According to DFT-HSE06, the point defect Bi_Sn (site 3 of 3) in Sn₃Ge₅Se₃Te₅ (Pm, No. 6) (1 in 6) has a calculated electronic gap between occupied and empty levels of 0.000 eV.
According to DFT-PBEsol, In₃N₂As (P3m1, No. 156) has a calculated electronic gap between occupied and empty levels of 0.000 eV.
At the DFT-HSE06 level, P substituting for S (site 3 of 3) in Cd6S5Se (P2/m) (1 in 10) shows a calculated electronic gap between occupied and empty levels of 0.000 eV.
According to r2SCAN+SOC, the point defect Bi_Te in rock-salt tin monotelluride (Fm-3m, No. 225) (1 in 16) has a calculated electronic gap between occupied and empty levels of 0.000 eV.
At the TPSSh level, a neutral O vacancy (site 3 of 3) in Sr3Mn2O7 (I4/mmm) (48-atom cell) (remark: not the ground state) shows a calculated electronic gap between occupied and empty levels of 0.000 eV, a total spin magnetic moment of the cell of 26 Bohr magnetons and a largest atomic spin magnetic moment of 3.190 Bohr magnetons.
According to DFT-r2SCAN, the point defect As_S (site 2 of 7) in CdAg₄Ge₂S₇ (Cc, No. 9) (1 in 14) has a calculated electronic gap between occupied and empty levels of 0.160 eV.
According to GW (G0W0 from r2SCAN), Si substituting for O in tetragonal BaO2 (I4/mmm) (1 in 16) has a calculated electronic gap between occupied and empty levels of 2.056 eV.
At the DFT-PBEsol level, In7AlAs5Sb3 (Pm) shows a calculated electronic gap between occupied and empty levels of 0.000 eV.
At the DFT-r2SCAN level, the point defect Zn_Ga in GaBAs₂ (P3m1, No. 156) (1 in 9) shows a calculated electronic gap between occupied and empty levels of 0.000 eV.
According to r2SCAN0, the point defect N_O (site 3 of 3) in vanadia (P2₁/c, No. 14) (10% N) has a calculated electronic gap between occupied and empty levels of 3.033 eV, a total spin magnetic moment of the cell of 1 Bohr magnetons and a largest atomic spin magnetic moment of 0.694 Bohr magnetons.
According to vdW-DF-cx, the point defect Hg_In in AlIn₄As₅ (I-4, No. 82) (1 in 16) has a calculated electronic gap between occupied and empty levels of 0.000 eV.
According to DFT-HSE06, the neutral point defect Vac_Ta (site 3 of 4) in V₃NbTa₄C₄ (P3m1, No. 156) (48-atom cell) has a calculated electronic gap between occupied and empty levels of 0.000 eV.
According to DFT-HSE06, Li5CuO4 (C2/m) has a calculated electronic gap between occupied and empty levels of 2.671 eV.
At the optB88-vdW level, Ge substituting for Ga in Cu2InGaTe4 (I-42m) (1 in 4) shows a calculated electronic gap between occupied and empty levels of 0.000 eV.
At the DFT (LDA) level, the point defect Zr_Ti in 1T-titanium(IV) sulfide (1 in 9) shows a calculated electronic gap between occupied and empty levels of 0.000 eV.
At the DFT-HSE06 level, the point defect Sb_Ru in C54 Al₂Ru (1 in 8) shows a calculated electronic gap between occupied and empty levels of 0.000 eV.
At the DFT-r2SCAN level, the point defect Bi_Se in ZnBeSeTe (R3m, No. 160) (1 in 7) (remark: doubtful: the k-points may have missed a band edge, or a crossing of bands) shows a calculated electronic gap between occupied and empty levels of 0.313 eV.
At the DFT (LDA) level, the point defect Pb_Se (site 1 of 2) in ε-indium(II) selenide (6.25% Pb) shows a calculated electronic gap between occupied and empty levels of 0.000 eV.
At the r2SCANh level, the point defect Ge_Ga in GaInSSe (C2/m, No. 12) (1 in 6) shows a calculated electronic gap between occupied and empty levels of 0.584 eV, a total spin magnetic moment of the cell of 1 Bohr magnetons and a largest atomic spin magnetic moment of 0.197 Bohr magnetons.
According to DFT (LDA), Mg substituting for In (site 3 of 3) in In6AlSb7 (P1) (1 in 12) has a calculated electronic gap between occupied and empty levels of 0.000 eV.
According to DFT-PBEsol, the neutral point defect V_Sb (next to 1 Ga and 3 In) in GaIn₅Sb₆ (P2, No. 3) (24-atom cell) has a calculated electronic gap between occupied and empty levels of 0.000 eV.
According to DFT-HSE06, the point defect Sn_In (site 3 of 3) in GaIn₃As₄ (P-4m2, No. 115) (1 in 12) has a calculated electronic gap between occupied and empty levels of 0.000 eV and a calculated maximum bandgap in the neighbourhood of the Fermi energy of 0.203 eV. Experiment gives undoped In0.75Ga0.25As (alloy, F-43m) a band gap of 0.57 eV (12 K, band-to-band photoluminescence peak).
According to DFT-r2SCAN, the neutral point defect As_Sb in In₇As₅Sb₂ (I-4m2, No. 119) (28-atom cell) has a calculated electronic gap between occupied and empty levels of 0.000 eV.
At the DFT-HSE06 level, a neutral As vacancy (site 4 of 4) in InGa4NAs4 (Cm) (30-atom cell) (remark: doubtful: the moment doesn't fit the electron count, so bands are partly filled on this k-mesh) shows a calculated electronic gap between occupied and empty levels of 0.000 eV, a total spin magnetic moment of the cell of 0.750 Bohr magnetons and a largest atomic spin magnetic moment of 0.045 Bohr magnetons.
According to DFT (LDA), Si₆Ge₅Sn (P-4m2, No. 115) has a calculated electronic gap between occupied and empty levels of 0.027 eV.
According to DFT-r2SCAN, Ga₇P₂AsSb₄ (R3m, No. 160) has a calculated electronic gap between occupied and empty levels of 0.000 eV.
According to DFT-HSE06, a neutral P vacancy (next to 1 Ga and 3 In) in In2Ga4P3Sb3 (P3m1) (48-atom cell) has a calculated electronic gap between occupied and empty levels of 0.000 eV.
At the DFT-HSE06 level, the point defect Sn_Cu in stannite copper cadmium germanium selenide (I-42m, No. 121) (1 in 8) shows a calculated electronic gap between occupied and empty levels of 0.000 eV.
At the DFT (LDA) level, the point defect P_As (site 2 of 2) in Ga₄In₄As₃Sb₅ (P1, No. 1) (1 in 6) shows a calculated electronic gap between occupied and empty levels of 0.000 eV.
According to RS-DDH, silver tetrathioarsenate (Pmn2₁, No. 31) has a calculated electronic gap between occupied and empty levels of 1.488 eV.
According to DFT-HSE06, the neutral point defect Hg_Te in HgCd₂SeTe₂ (C2, No. 5) (24-atom cell) (remark: doubtful: the k-points may have missed a band edge, or a crossing of bands) has a calculated electronic gap between occupied and empty levels of 0.056 eV.
According to RS-DDH, La3AgO6 (P2/m) has a calculated electronic gap between occupied and empty levels of 2.768 eV.